Q: What does r²SCAN give for Mg2Cu [#225] (at the lattice parameters of Mg2Ni)?
A: The frequency of the lowest Γ-point optical mode (negative values denote imaginary frequencies) is 220.7 cm^-1.

Task: estimate the r²SCAN+rVV10 result for PtSe2 [Pa-3] (remark: doubtful: two programs disagree under rev-vdW-DF2).
Answer: energy per atom referenced to the P21/c structure 99.32 meV atom⁻¹

Task: estimate the GGA-PBEsol result for Ru4Co2PdNi [#38] (at the lattice parameters of Fe4Co2PdNi).
Answer: electronic density of states near the Fermi level (within about 0.2 eV) 1.297 states/eV per atom, near-EF spin polarization -5.54 % and largest atomic spin magnetic moment 0.819 Bohr magnetons

Task: estimate the LDA result for TiSnO4 [#119].
Answer: calculated band-gap energy 2.27 eV

Q: What does r²SCAN give for A15 niobium-three-tin?
A: The ΔHf is -0.23 eV/atom.
Experimentally, NbSn0.3333 (alloy, Pm-3n) has a formation enthalpy of -21.59 kJ/mol (298 K, Knudsen effusion mass spectrometry at high temperature).

Task: estimate the PET-OMat-S (machine-learned potential) result for Ag7Cu [#69].
Answer: bulk modulus B0 89 GPa

Q: What does r²SCAN give for zinc metagermanate [#155] (at the lattice parameters of NiGeO3)?
A: The Hill shear modulus is 86.94 GPa, the modulus of elasticity (Hill average) is 232.8 GPa, the elastic stiffness c11 is 379.0 GPa, the elastic stiffness c12 is 219.1 GPa and the elastic stiffness c13 is 146.7 GPa.

Q: What does r²SCAN give for PbGeAs2 [#122] (at 4 GPa)?
A: The atomic volume is 24.2 Å^3/atom.

Q: What does vdW-DF give for elemental chromium [#229]?
A: The electronic density of states near the Fermi level (within about 0.2 eV) is 0.692 states/eV per atom and the average vF is 5.426 10⁵ m/s.

Task: estimate the TM result for MgGa2SnN4 [#25] (remark: doubtful: the cell isn't fully relaxed).
Answer: atomic volume 12.1 Å^3/atom

Task: estimate the r²SCAN+D3(BJ) result for Ti2Cl3Br3 [#38] (ε_biax = -1.5% in the (010) plane).
Answer: median energy of optical transitions 3.264 eV, ΔE vs. the undeformed cell 2.769 meV atom⁻¹ and mean in-plane stress σ∥ (positive = tensile) -0.972 GPa

Q: What does BEEF-vdW give for CrNi5Cu2 [#139] (remark: doubtful)?
A: The atomic volume is 11.4 Å^3/atom.

Q: What does PET-OMat-S (machine-learned potential) give for Cu4ZnGe [#2]?
A: The atomic volume is 13.0 Å^3/atom.

Q: What does GGA-PBEsol give for YVNO [#123]?
A: The net magnetic moment μ is 0.00 μ_B/atom.

Task: estimate the rVV10 result for carbon dioxide [#136].
Answer: bulk modulus B0 10 GPa
In experiments on CO2 (Pa-3), the bulk modulus is 6.35 GPa (150 K, adiabatic).

Q: What does LDA give for SnGeSSe3 [#11] (remark: doubtful: the gap is so narrow that the bands may be crossed or inverted)?
A: The calculated band-gap energy is 0.11 eV.

Task: estimate the HSEsol result for TaMnAl2 [#123] (remark: doubtful: it relaxed to a cell whose proportions differ from the given one's by over 8%).
Answer: frequency of the lowest Γ-point optical mode (negative values denote imaginary frequencies) 124.3 cm^-1

Q: What does GGA-PBEsol give for Fe3Co4Sn [#123] (at the lattice parameters of Fe3Co4Ge)?
A: The net magnetic moment μ is 1.71 μ_B/atom.

Q: What does SevenNet-0 (machine-learned potential) give for Hg4SeS3 [Cmmm]?
A: The ΔHf is 0.03 eV/atom.

Task: estimate the GGA-PBEsol result for K4Au4SnGe [#5].
Answer: atomic volume 27.8 Å^3/atom

Task: estimate the GLLB-SC result for In5AlP5Sb [#25] (under uniaxial strain of +2% in the [100] direction).
Answer: calculated Eg^dir 0.697 eV

Task: estimate the rVV10 result for Co3AgAl4 [#156].
Answer: elastic stiffness c13 67.81 GPa, elastic stiffness c33 215.2 GPa, elastic stiffness c44 32.00 GPa, largest atomic spin magnetic moment 1.388 Bohr magnetons, Hill-averaged Poisson ratio 0.354 and polycrystalline longitudinal sound velocity 5.337 km s⁻¹

Task: estimate the LDA result for AuCu3-type ScGa3.
Answer: atomic volume 16.0 Å^3/atom
As measured, it has a volume of 17.17 Å³/atom (diffraction).

Q: What does PET-OMat-S (machine-learned potential) give for RhAgCu6 [#25]?
A: The bulk modulus B0 is 143 GPa.